DFT results

AlBaF2O3P (space group P-62c) / PBE+D4 / hole effective mass (harmonic mean over directions): 3.397 m0
AlCe2O6Ru (space group P4/mmm) / SevenNet-0 (machine-learned potential) / cell volume per atom: 11.5 Å3/atom
niobium iron antimonide half-Heusler, sheared by +6.75% between the [001] and [110] axes / PBEsol / calculated electronic band gap: 0.44 eV [experimental value: unstrained NbFeSb (F-43m): band gap = 0.41 eV (room-temperature FTIR reflectance)]
tantalum nitride (space group P-62m), biaxially strained by -1.5% in the (10-10) plane / r2SCAN+rVV10 / density of states N(E) averaged over approximately EF ± 0.2 eV: 0.084 states/eV per atom
CHf2N3Ti2 (space group Pmm2), biaxially strained by +3% in the (010) plane / PET-OMAD-S (machine-learned potential) / strain energy per atom: 32.41 meV/atom / mean in-plane stress (negative in compression): 15.09 GPa
CaZn2 (space group P6_3/mmc) / PBE / density ρ: 4.661 g cm⁻³ / mean nearest-neighbour distance: 2.899 angstrom / a-axis length: 5.622 angstrom / lattice parameter c: 8.894 angstrom / mean Ca-site bond distance (CN = 16): 3.298 angstrom
TaNb3As2Bi2 (space group Pmm2) / PBEsol / formation energy from the elements: -0.14 eV per atom
lanthanum oxytelluride (space group I4/mmm), biaxially strained by +2% in the (001) plane / TPSS / calculated electronic band gap: 2.05 eV
Ba2TiSnO6 (space group P4mm), -1.5% uniaxial strain along [110] / rigid-ion Morse (force field) (remark: doubtful) / cell volume per atom: 13.3 Å3/atom
C3GeSi3Sn (space group P3m1) / PBEsol / density of states N(E) averaged over approximately EF ± 0.2 eV: 0.230 states/eV per atom
PbO, sheet / PBEsol / conduction-band effective mass: 0.37 m0
antimony trisulfide, isolated sheet, fixed Sb2Se3 cell / PBE / electron affinity: 4.65 eV
AuGe2SbTe5 (space group P3m1), biaxially strained by -1% in the (0001) plane / rev-vdW-DF2 / cell volume per atom: 27.4 Å3/atom
dinickel germanide (space group P6_3/mmc), uniaxial strain ∥ [0001]: +2% / PBEsol / density of states N(E) averaged over approximately EF ± 0.2 eV: 0.614 states/eV per atom / strain energy per atom: 3.475 meV/atom / uniaxial tensile stress (negative in compression): 4.878 GPa
BaBrClO6 (space group Cc) / HSE06@PBE / calculated electronic band gap: 5.75 eV
Mo2Se7TeW2 (space group Pm), biaxially strained by +1.5% in the (100) plane / rev-vdW-DF2 / conduction-band effective mass: 0.78 m0
AgCoO7P2 (space group P2_1) / PBE+U / formation energy from the elements: -2.06 eV per atom
HfS2TaTe2, isolated sheet, biaxial strain ε∥ = +1% / LDA / E_vac − EF: 4.77 eV
In2Os2O7 (space group Fd-3m) / HSE06 / net spin moment: 0.36 Bohr magnetons per atom
CoRu (space group P3m1) / PW91 / calculated electronic band gap: 0.00 eV
chromium ditelluride, isolated sheet, in-plane uniaxial ε = +4%, ⊥ shortest lattice translation, other dimensions kept constant / PBE / density of states N(E) averaged over approximately EF ± 0.2 eV: 0.583 states/eV per atom / spin polarisation of the electronic states near the Fermi level: 65.08 % / largest on-site spin moment: 2.932 μ_B
AsGe2P3Zn2 (space group C2), under an applied pressure of 3 GPa / r2SCAN / cell volume per atom: 19.8 Å3/atom
α-tin monoxide, +2.4% equibiaxial strain in (001), other strain components zero / r2SCAN+D3(BJ) / mean nearest-neighbour distance: 2.246 angstrom / distance from tin to the closest atom in its first coordination shell: 2.246 angstrom / distance from Sn to its farthest first-shell neighbor: 2.246 angstrom
GaNbC2 (space group P63mc) / SevenNet-l3i5 (machine-learned potential) / isotropic shear modulus μ (Hill approximation): 56.08 GPa / isotropic Young's modulus in the Voigt–Reuss–Hill (VRH) scheme: 154.6 GPa / c11: 329.6 GPa / c12: 220.1 GPa / c13: 168.8 GPa / c33: 214.8 GPa